First-principles data

DFT (LDA) run on HoMnO3 (P63cm) (remark: 4f levels left out) finished: theoretical minimum vertical gap between the valence and conduction bands = 0.56 eV; vs measured: optical gap 1.35 eV (powder, absorption edge)
HSEsol run on wolframite-type MgWO4 (P2/c, #13) finished: shear modulus (isotropic average) = 71.6 GPa, isotropic modulus of elasticity E = 186 GPa, isotropic Poisson's ratio = 0.299, C11 = 238 GPa, C12 = 106 GPa, C13 = 108 GPa
RPA run on NaCl-type BaO, on the r2SCAN structure finished: incompressibility = 77 GPa; vs measured: bulk modulus 68.5 GPa
HSE06+D3 run on BaMgF4 (Cmc2_1, #36) finished: theoretical band gap = 9.41 eV; vs measured: optical gap 9.5 eV (absorption onset from transmission and excitation spectra)